First-principles data

Q: What does BLYP give for a Pb$_{\mathrm{Mg}}$ center in ilmenite-type MgGeO$_{3}$ (R$\bar{3}$) (1 in 8)?
A: The computed largest eigenvalue gap in the neighborhood of the Fermi level is 2.238 eV and the computed highest occupied to lowest unoccupied eigenvalue gap is 2.238 eV.
Measurements on undoped MgGeO3 (Pbca) find an optical gap of 5.68 eV (polycrystal, 295 K, diffuse reflectance).

Q: What does r2SCAN meta-GGA give for a (11$\bar{2}$0) slab of calcium magnesium telluride Ca$_{4}$MgTe$_{5}$ (R$\bar{3}$m) (4.4 Å film)?
A: The ionisation energy is 5.03 eV.

Q: What does rMS-RPBEl give for BaSrSbCl (R3m) (remark: doubtful)?
A: The average electron effective mass is 0.45 m₀.

Q: What does MACE-MPA-0 (machine-learned potential) give for a Co$_{\mathrm{Sn}}$ center in Ti$_{2}$Sn intermetallic (P6$_{3}$/mmc) (1 in 12)?
A: The substitutional energy is 0.35 eV.